Calculated properties

PBEsol gives In$_{2}$Ga$_{5}$Sb$_{7}$ (space group P1, triclinic) a lattice parameter a of 6.235 angstrom, a lattice parameter b of 7.632 angstrom and a c-axis length of 9.831 angstrom.
PBEsol gives YScInN$_{3}$ (space group Imm2, orthorhombic) a lattice parameter a of 3.307 angstrom, a lattice parameter b of 4.691 angstrom and a c-axis length of 9.815 angstrom.
r2SCAN predicts that V$_{2}$MoRu (space group P4/mmm, tetragonal) has a lattice parameter a of 4.275 angstrom and a c-axis length of 3.013 angstrom.
r2SCAN predicts that indium substituting for cadmium (In$_\text{Cd}$) in ThCd$_{2}$ (space group P6/mmm, hexagonal) (with 4.17% indium) has a lattice parameter a of 5.079 angstrom, a c-axis length of 3.412 angstrom, a mean dopant–neighbour distance over the 3 closest atoms of 2.960 angstrom and a volumetric strain based on volume per atom of -0.079 %.
r2SCAN gives lead substituting for aluminum (Pb$_\text{Al}$) in TiAuAl (space group I4mm, tetragonal) (sublattice concentration 1/9) a lattice parameter a of 2.960 angstrom, a c-axis length of 11.36 angstrom, a mean dopant–neighbour distance over the 12 closest atoms of 2.922 angstrom and a volumetric strain based on volume per atom of 2.613 %.
r2SCAN predicts that palladium substituting for ruthenium (Pd$_\text{Ru}$) (8-fold site) in WRu$_{5}$Si$_{4}$ (space group P4/mmm, tetragonal) (with 20% palladium) has a lattice parameter a of 2.883 angstrom, a c-axis length of 15.78 angstrom, a mean dopant–neighbour distance over the 8 closest atoms of 2.639 angstrom and a volumetric strain based on volume per atom of 2.511 %.
r2SCAN predicts that RhZn7 (space group Fm-3m) has a lattice parameter a of 7.598 angstrom.
r2SCAN gives MgRhZn (space group I4mm, tetragonal) a lattice parameter a of 3.131 angstrom and a c-axis length of 9.116 angstrom.
r2SCAN gives Zn substituting for Ga (site 2 of 5) in InGa5N5As (space group Cm) (1 in 15) a lattice parameter a of 12.62 angstrom, a lattice parameter b of 3.307 angstrom, a c-axis length of 8.115 angstrom, a mean dopant–neighbour distance over the 3 closest atoms of 2.091 angstrom and a volumetric strain based on volume per atom of -0.541 %.
r2SCAN gives Hg$_{2}$Zn$_{2}$Se$_{3}$Te (space group R3m, rhombohedral) a lattice parameter a of 4.239 angstrom and a c-axis length of 42.21 angstrom.
r2SCAN gives Tl substituting for Al in Mo3Al2C (space group P4132) (1 in 8) a lattice parameter a of 6.903 angstrom, a mean dopant–neighbour distance over the 12 closest atoms of 2.905 angstrom and a volumetric strain based on volume per atom of 2.039 %.
r2SCAN gives copper substituting for nickel (Cu$_\text{Ni}$) in Ta$_{2}$NiAl$_{3}$ (space group R$\bar{3}$m, rhombohedral) (sublattice concentration 1/4) a lattice parameter a of 5.082 angstrom, a c-axis length of 11.81 angstrom, a mean dopant–neighbour distance over the 6 closest atoms of 2.487 angstrom and a volumetric strain based on volume per atom of 0.439 %.
r2SCAN gives bismuth substituting for tin (Bi$_\text{Sn}$) in Sr$_{2}$CaSnTe$_{4}$ (space group P2/m, monoclinic) (sublattice concentration 1/4) a lattice parameter a of 7.995 angstrom, a lattice parameter b of 4.697 angstrom, a c-axis length of 8.025 angstrom, a mean dopant–neighbour distance over the 6 closest atoms of 3.251 angstrom and a volumetric strain based on volume per atom of 0.568 %.
r2SCAN gives CaIr$_{2}$RhAl$_{4}$ (space group R$\bar{3}$m, rhombohedral) a lattice parameter a of 4.204 angstrom and a c-axis length of 26.22 angstrom.
HSE06 gives Ni2SiO4 (space group Fd-3m) a lattice parameter a of 8.047 angstrom. Experiment gives it a = 8.02 Å (spinel, high-pressure phase).
r2SCAN gives scandium substituting for tantalum (Sc$_\text{Ta}$) in rocksalt tantalum(IV) carbide (sublattice concentration 1/27) a lattice parameter a of 4.466 angstrom, a mean dopant–neighbour distance over the 6 closest atoms of 2.264 angstrom and a volumetric strain based on volume per atom of 0.235 %.
PBEsol gives Ag3In7Sn2 (space group P3m1) a lattice parameter a of 3.224 angstrom and a c-axis length of 30.91 angstrom.
r2SCAN gives Au3AgZn4 (space group R-3m) a lattice parameter a of 4.449 angstrom, a c-axis length of 21.82 angstrom, a mass density of 12.79 g/cc, an avg. NN distance r$_{NN}$ of 2.695 angstrom and a shortest nearest-neighbor distance of 2.679 angstrom.
r2SCAN predicts that iron substituting for rhodium (Fe$_\text{Rh}$) in Rh$_{2}$CuGe (space group Fm$\bar{3}$m, cubic) (sublattice concentration 1/16) has a lattice parameter a of 5.935 angstrom, a mean dopant–neighbour distance over the 8 closest atoms of 2.593 angstrom and a volumetric strain based on volume per atom of 0.137 %.
r²SCAN+D3(BJ) gives chlorine substituting for selenium (Cl$_\text{Se}$) (site 2 of 2) in selenium monosulfide (space group P2$_{1}$2$_{1}$2$_{1}$, orthorhombic) (sublattice concentration 1/16) a lattice parameter a of 6.849 angstrom, a lattice parameter b of 7.358 angstrom, a c-axis length of 8.475 angstrom, a mean dopant–neighbour distance over the 2 closest atoms of 2.621 angstrom and a volumetric strain based on volume per atom of 0.945 %.
HSE06 predicts that As substituting for Al (4-fold site) in θ-Al2O3 (space group C2/m) (1 in 16) has a lattice parameter a of 11.85 angstrom, a lattice parameter b of 2.911 angstrom, a c-axis length of 5.763 angstrom, a mean dopant–neighbour distance over the 4 closest atoms of 1.927 angstrom and a volumetric strain based on volume per atom of 2.426 %.
r2SCAN gives platinum substituting for calcium (Pt$_\text{Ca}$) in rocksalt burnt lime (sublattice concentration 1/16) a lattice parameter a of 4.777 angstrom, a mean dopant–neighbour distance over the 6 closest atoms of 2.411 angstrom and a volumetric strain based on volume per atom of -1.138 %.
r2SCAN predicts that TeO2 (space group P212121) has a lattice parameter a of 4.407 angstrom, a lattice parameter b of 4.870 angstrom and a c-axis length of 8.763 angstrom. In the lab, TeO2 (P212121) shows a = 4.351, b = 4.898, c = 8.576 Å (diffraction, on the paper's own axes).
PBEsol predicts that vanadium substituting for strontium in infinite-layer SrCuO$_{2}$ (sublattice concentration 1/8) has a lattice parameter a of 3.880 angstrom, a c-axis length of 3.309 angstrom, a mean dopant–neighbour distance over the 8 closest atoms of 2.206 angstrom and a volumetric strain based on volume per atom of -3.604 %.
r2SCAN gives gallium substituting for mercury (Ga$_\text{Hg}$) in β-mercury(II) sulfide (space group F$\bar{4}$3m, cubic) (sublattice concentration 1/27) a lattice parameter a of 5.922 angstrom, a mean dopant–neighbour distance over the 4 closest atoms of 2.330 angstrom and a volumetric strain based on volume per atom of -0.412 %.
r2SCAN predicts that K$_{2}$PbSn$_{2}$Se$_{4}$ (space group C2/m, monoclinic) has a lattice parameter a of 17.73 angstrom, a lattice parameter b of 4.195 angstrom and a c-axis length of 8.626 angstrom.
PBEsol gives a (100) film of IrB (about 8 Å thick) a lattice parameter a of 2.845 angstrom, a lattice parameter b of 5.206 angstrom, an avg. NN distance r$_{NN}$ of 2.018 angstrom and a thickness d from the bottommost to the topmost atom of 7.028 angstrom.
HSE06 predicts that indium orthotantalate (space group C2/m, monoclinic) has a lattice parameter a of 13.25 angstrom, a lattice parameter b of 3.880 angstrom, a c-axis length of 6.940 angstrom, a mass density of 7.020 g/cc, an avg. NN distance r$_{NN}$ of 1.942 angstrom and an interaxial angle β in the conventional cell of 107.4 deg.
r2SCAN gives MnCo3Al4 (space group P4/mmm) (remark: doubtful) a lattice parameter a of 2.858 angstrom and a c-axis length of 11.62 angstrom.
r2SCAN gives V substituting for Ta in Ti3TaC2N2 (space group R-3m) (1 in 4) a lattice parameter a of 3.041 angstrom, a c-axis length of 29.81 angstrom, a mean dopant–neighbour distance over the 6 closest atoms of 2.153 angstrom and a volumetric strain based on volume per atom of -1.327 %.
r2SCAN predicts that magnesium substituting for bismuth (Mg$_\text{Bi}$) in bismuth oxytelluride (space group I4/mmm, tetragonal) (with 10% magnesium) has a lattice parameter a of 3.948 angstrom, a c-axis length of 13.01 angstrom, a mean dopant–neighbour distance over the 4 closest atoms of 2.053 angstrom and a volumetric strain based on volume per atom of -0.340 %.
HSE06 gives sulfur substituting for oxygen (S$_\text{O}$) (site 4 of 6) in Ta$_{2}$GeO$_{6}$ (space group Cc, monoclinic) (sublattice concentration 1/24) a lattice parameter a of 17.16 angstrom, a lattice parameter b of 4.937 angstrom, a c-axis length of 5.614 angstrom, a mean dopant–neighbour distance over the 3 closest atoms of 2.372 angstrom and a volumetric strain based on volume per atom of 4.155 %.